Simulation summary

GeSi7 (space group Pm), +4.5% shear strain between [010] and [100]
functional: r2SCAN
strain energy: 6.830 meV atom⁻¹
shearing stress (τ): 2.379 GPa

Pt2Si (space group Fm-3m)
functional: PBE
DOS near EF (about ±0.2 eV): 0.577 states/eV per atom
average band velocity magnitude at EF: 5.065 10⁵ m/s

GaSbO4 (space group P3121)
functional: LDA
remark: doubtful
hole effective mass (harmonic mean over directions): 6.406 m_e

Pd3Sn (space group Pmmn)
functional: MACE-MPA-0 (machine-learned potential)
formation energy: -0.49 eV per atom

Cd4SeTe3 (space group I-42m)
functional: PBE
computed bandgap energy: 0.59 eV

SnGeO4 (space group Cmmm), +2% uniaxial strain along [001]
functional: PBE
lattice parameter a: 6.468 Å
unit-cell parameter b: 6.609 Å
c-axis lattice parameter: 3.145 Å
density ρ: 6.307 g cm⁻³
average nearest-neighbour interatomic distance: 1.953 Å
shortest Sn–X distance (X in the first shell): 2.066 Å

WMoSe4 (space group P-6m2)
functional: r2SCAN
computed smallest direct gap: 1.440 eV
measured: WMoSe4 (alloy, P63/mmc): smallest direct gap 1.56 eV (optical absorption at room temperature)

TaNbN2 (space group P-6m2)
functional: PET-OMat-S (machine-learned potential)
remark: without LO-TO splitting
ω_max(Γ): 623 cm-1

Li2PbSiO4 (space group Pmmm)
functional: PBE+D3
DOS near EF (about ±0.2 eV): 0.077 states/eV per atom

Cd2ZnI6 (space group P-3m1)
functional: HSE06@PBE
computed smallest direct gap: 2.792 eV

LiCaPb2 (space group F-43m), on the lattice of LiCaIn2
functional: RPBE
computed bandgap energy: 0.00 eV

HS (space group Fm-3m)
functional: r²SCAN+rVV10
V/N: 9.6 A^3/atom

ZnS (space group P63mc), +3% biaxial strain in the (0001) plane
functional: PBEsol
V/N: 20.0 A^3/atom
measured: unstrained ZnS (4-layer polytype, P63mc): volume 19.81 Å³/atom (diffraction)

Cd2SeTe (space group P3m1), at 8 gigapascals
functional: PBEsol
V/N: 27.4 A^3/atom

B1 NbC, (001) in-plane biaxial strain of +2.25%, no out-of-plane cell relaxation
functional: PBE
DOS near EF (about ±0.2 eV): 0.393 states/eV per atom
average band velocity magnitude at EF: 7.693 10⁵ m/s
strain energy: 24.29 meV atom⁻¹
average in-plane stress (σxx + σyy)/2 (tensile > 0): 15.53 GPa

Ba3PbHf2O9 (space group P4/mmm)
functional: r2SCAN
elastic tensor component C13: 82.06 GPa
elastic tensor component C33: 295.5 GPa
elastic tensor component C44: 86.36 GPa

cubic Laves phase YCo2 (space group Fd-3m)
functional: PBEsol
DOS near EF (about ±0.2 eV): 1.275 states/eV per atom
DOS spin polarization near EF: -45.41 %
maximum site-projected spin moment: 0.988 μ_B

lacunar spinel Mo4GaSe8, +1.6% isotropic strain within the (001) plane
functional: PBE
remark: doubtful: the smearing may have much effect on the result
DOS spin polarization near EF: -29.72 %
maximum site-projected spin moment: 0.236 μ_B

D023 HfAl3, (100) in-plane biaxial strain of +2.25%, no out-of-plane cell relaxation
functional: vdW-DF-cx
DOS near EF (about ±0.2 eV): 0.288 states/eV per atom

GeZrO3 (space group I4/m), at 1 GPa
functional: LDA
remark: doubtful
hole effective mass (harmonic mean over directions): 1.679 m_e

24R-SiC, -1.5% isotropic strain within the (0001) plane
functional: GFN1-xTB (tight binding)
hole effective mass (harmonic mean over directions): 1.063 m_e
measured: unstrained SiC (phase not stated): hole mass 1 m_e (mean value)

Pt5Ga3 (space group Cmmm), at 15 gigapascals
functional: PBEsol
DOS near EF (about ±0.2 eV): 0.328 states/eV per atom

Ni3AgCu2Bi2 (space group Pmm2), -2.4% uniaxial strain along [010]
functional: PBE
DOS near EF (about ±0.2 eV): 0.640 states/eV per atom
strain energy: 1.423 meV atom⁻¹
uniaxial stress σ (positive in tension): -0.996 GPa

Cd2SSe (space group R3m), +1% biaxial strain in the (0001) plane
functional: PET-OMAD-S (machine-learned potential)
strain energy: 1.441 meV atom⁻¹
average in-plane stress (σxx + σyy)/2 (tensile > 0): 0.876 GPa

InGa2Al3P6 (space group P31m)
functional: PBE
remark: doubtful
average electron effective mass: 0.32 m_e

Ca3FeN3 (space group P6_3/m), +1% isotropic strain within the (0001) plane
functional: AM05
DOS near EF (about ±0.4 eV): 0.328 states/eV per atom
maximum site-projected spin moment: 1.733 μ_B

wurtzite InSb (space group P6_3mc), +1% isotropic strain within the (0001) plane
functional: PET-OMAD-S (machine-learned potential)
strain energy: 1.844 meV atom⁻¹
average in-plane stress (σxx + σyy)/2 (tensile > 0): 0.845 GPa

Zn2SeS (space group P3m1), -1% [11-20] uniaxial strain
functional: r²SCAN+D3(BJ)-ATM
strain energy: 0.585 meV atom⁻¹
uniaxial stress σ (positive in tension): -0.900 GPa

CuScSiO4 (space group I2_12_12_1), at 3 gigapascals
functional: r2SCAN
hole effective mass (harmonic mean over directions): 3.356 m_e

Ti8CN3 (space group P2/m)
functional: r2SCAN
V/N: 12.5 A^3/atom

Fe2Co3Ni3 (space group Pmmm)
functional: PET-OMat-S (machine-learned potential)
Hill-averaged shear modulus GH: 88.10 GPa
E_Hill: 227.4 GPa

Ge5Si3 (space group P3m1), -2.4% [0001] uniaxial strain
functional: r2SCAN
strain energy: 7.467 meV atom⁻¹
uniaxial stress σ (positive in tension): -4.574 GPa